When SiS2 (Ibam) is measured, the formation enthalpy is -250.6 kJ/mol (298 K). Calculations on tetragonal SiS2 with PET-MAD-S 1.6 (machine-learned potential) (remark: doubtful: it includes the strain energy of another functional's geometry) yield a formation energy per atom of -0.8 eV/atom.
With r2SCAN, we obtain for Mg2CdZn5O8 [Cm, no. 8] ((001) biaxial strain, ε = +1%) a mean atomic volume of 12 Å³/atom.
Calculations on PbSnNCl [R3m, no. 160] with PET-MAD-S 1.6 (machine-learned potential) yield a mean atomic volume of 23 Å³/atom.
Calculations on a sheet of ZrS2 (+0.75% uniaxial strain along a shortest lattice vector) with PBE0@PBE yield an IP of 7.4 eV.
Calculations on Zr2CN [R-3m] (+1% biaxial strain in the (0001) plane) with r2SCAN yield a mean atomic volume of 13 Å³/atom.
Calculations on InAuAlAs3 [Cm, no. 8] with PET-OMat-S (machine-learned potential) yield a bulk elastic modulus of 59 GPa.
With r2SCAN, we obtain for BaLaCuBO5 [P4bm, no. 100] an electronic DOS in a window of about ±0.4 eV centered on the Fermi energy of 0.098 states/eV per atom.
Calculations on Pb3Se2Te [P-3m1, no. 164] ((0001) biaxial strain, ε = +0.75%) with PW91 yield a mean atomic volume of 32 Å³/atom.
When NbO2 (deformed rutile, I41/a) is measured, the formation enthalpy is -190.4 kcal/mol (298.15 K, third-law analysis of data at 1673-1823 K, H2 reduction equilibrium). Calculations on NbO2 [I41/a, no. 88] with MACE-MPA-0 (machine-learned potential) yield a formation energy per atom of -2.6 eV/atom.
With PBE+U, we obtain for Cs2MnW3O12 [R-3m, no. 166] a magnetization M of 0.2 μB per atom.
Calculations on InC [Fm-3m, no. 225] with optB88-vdW yield an electronic DOS in a window of about ±0.2 eV centered on the Fermi energy of 0.553 states/eV per atom and an average electron speed at the Fermi level of 7.439 10⁵ m/s.
Experiment gives unstrained Al2O3 (C2/m) a volume of 9.37 Å³/atom (diffraction). With SevenNet-l3i5 (machine-learned potential), we obtain for θ-Al2O3 [C2/m, no. 12] ((001) biaxial strain, ε = -1.5%) a mean atomic volume of 9 Å³/atom.
Calculations on LuHf2Zr [Pmm2, no. 25] with LDA yield a mean atomic volume of 22 Å³/atom.
With MACE-MPA-0 (machine-learned potential), we obtain for Li2CoTiO4 [P1, no. 1] (P1 ordering) (remark: not the ground state) a Hill shear modulus of 59.28 GPa, a Young's modulus (Voigt–Reuss–Hill average) of 151.1 GPa, a highest Γ-point phonon frequency of the simulation cell of 651.6 cm⁻¹ and a configurational energy (C2/m ordering taken as zero) of 4.065 meV/atom.
With optB88-vdW, we obtain for Pd2CuSb [P-6m2, no. 187] an electronic DOS in a window of about ±0.2 eV centered on the Fermi energy of 0.456 states/eV per atom and an average electron speed at the Fermi level of 6.690 10⁵ m/s.
Calculations on Mg6SeTe5 [P-3m1, no. 164] with PET-MAD-S 1.6 (machine-learned potential) yield a Hill shear modulus of 32.47 GPa, a Young's modulus (Voigt–Reuss–Hill average) of 79.63 GPa, an elastic modulus C11 of 89.16 GPa, an elastic modulus C12 of 26.18 GPa, an elastic modulus C13 of 28.16 GPa and an elastic modulus C33 of 92.73 GPa.
Calculations on AuCuSn2 [P-31m, no. 162] with PBEsol yield a cell length a of 7.355 Å, a lattice parameter c of 5.239 Å, a ρ_calc of 10.11 g cm⁻³ and an average nearest-neighbor distance ⟨dNN⟩ of 2.683 Å.
Calculations on In2B3N3As2 [R3m, no. 160] (at a pressure of 1.5 GPa) with r2SCAN+rVV10 yield a change in cell volume of -1.793 %.
Calculations on Ti2CN [Cmmm, no. 65] (sheared by +1.5% between the [100] and [010] axes) with r2SCAN yield an average nearest-neighbor distance ⟨dNN⟩ of 2.121 Å, a shortest Ti–neighbor distance in the first coordination shell of 2.104 Å and a distance from Ti to its farthest first-shell neighbor of 2.190 Å.
With r2SCAN, we obtain for Na2GeO3 [Cmc21, no. 36] ((001) biaxial strain, ε = -3%) (remark: doubtful) a hole eff. mass (directional harmonic avg.) of 3.595 m_e.
With MACE-MPA-0+D3(BJ) (machine-learned potential), we obtain for CaMg2Bi2 [P-3m1, no. 164] an elastic modulus C44 of 26.36 GPa, a polycrystalline Poisson's ratio ν (Hill average) of 0.260, an aggregate compressional wave velocity VP of 3.496 km/s, a polycrystalline shear wave velocity of 1.991 km/s and a Debye temperature (elastic) of 213.9 K.
With revTPSS, we obtain for L12 Fe3Ni ((111) biaxial strain, ε = -3.6%) a magnetization M of 1.5 μB per atom.
With vdW-DF, we obtain for SiSI2 [C2/m, no. 12] a mean atomic volume of 35 Å³/atom.
With PBEsol, we obtain for PdAu4 [C2/m] a shortest Pd–neighbor distance in the first coordination shell of 2.819 Å and a distance from Pd to its farthest first-shell neighbor of 2.906 Å.